Computed values

crystal	symmetry	case	theory	remark	volume [Å³ per atom]	expt.
In2ZnCu2Se3S2	Cm	-	r²SCAN+D3(BJ)-ATM	-	22.5	-
AcLaTl2S4	P2/m	-	DFT-r2SCAN	-	30.4	-
AlLiRb2F6	P-3m1	-	SevenNet-l3i5 (machine-learned potential)	-	15.7	-
TiGe	Immm	-	DFT-r2SCAN	-	16.6	-
Ga2AlPSb2	P3m1	+0.75% uniaxial strain along [1-100]	DFT-r2SCAN	-	26.2	-
Cu2Ti3	I4/mmm	under 4 GPa pressure	HSE03	-	14.5	-
Ti2MoB6	P6/mmm	-	DFT-PBEsol	-	8.4	-
Bi4Sr3BaCs4	I-42m	(001) biaxial strain, ε = -0.8%	DFT-HSE06	-	51.5	-
AgAuSrBa	F-43m	-	DFT (LDA)	-	27.8	-
Ni2Ge3O8	C2/m	-	DFT-PBEsol	-	10.1	-
ScMg2	Cmcm	-	r²SCAN+D3(BJ)	-	22.4	-
Ga3In2As5	I-4m2	-	DFT-r2SCAN	-	25.0	-
Hf2TiRu3Fe3Pb3	Imm2	-	SevenNet-0 (machine-learned potential)	-	16.4	-
AlAuLa	Imm2	-	DFT-r2SCAN	-	23.7	-
Sb2SnSe5	P1	-	SevenNet-l3i5+D3(BJ) (machine-learned potential)	-	31.3	-
Ti2C	P-3m1	-	SevenNet-l3i5 (machine-learned potential)	-	13.3	-
CsCdTlCl6	P312	+1.5% biaxial strain in the (0001) plane	MACE-MPA-0 (machine-learned potential)	-	37.6	-
AgCu3Tl4S4	I-42m	-	rVV10	-	22.2	-
Cu3AsSe2S2	Cmm2	-	DFT-r2SCAN	-	19.8	-
CaBi2ZrO6	R3	at 1.5 GPa	DFT-PBEsol	-	14.5	-
Bi4GaIn3	P-43m	-	DFT-r2SCAN	-	36.9	-
Cu2SiSe3	Imm2	-	HISS	-	20.8	-
IrCrTa2	P4/mmm	under 4 GPa pressure	DFT (LDA)	-	14.6	-
InGaZnO4	R3m	-1.5% uniaxial strain along [11-20]	PET-OMat-S (machine-learned potential)	-	12.1	-
Au2InSb	Pm	-	HSEsol+SOC	doubtful: it relaxed to a cell whose proportions differ from the given one's by over 8%	21.0	-
Ba2SiO4	Fddd	-	PET-MAD-S 1.6 (machine-learned potential)	-	17.5	Ba2SiO4 (Pnma): volume = 15.84 Å³/atom (diffraction)
Hg4CdTe5	I-4	-	DFT-PBEsol	-	34.4	-
In3ScSe6	R3m	-	DFT (LDA)	-	24.1	-
full-Heusler AlFeCo2	-	+1.5% uniaxial deformation along [111]	DFT-HSE06	-	11.7	-
Li2B2ZrO6	R-3m	-	MACE-MPA-0 (machine-learned potential)	-	11.5	-
GaIn2P3	Cmc2_1	-	GFN1-xTB (tight binding)	-	24.8	-
AlYO3	Pmc2_1	-	DFT (LDA)	-	10.5	AlYO3 (P63/mmc): volume = 12.34 Å³/atom (diffraction)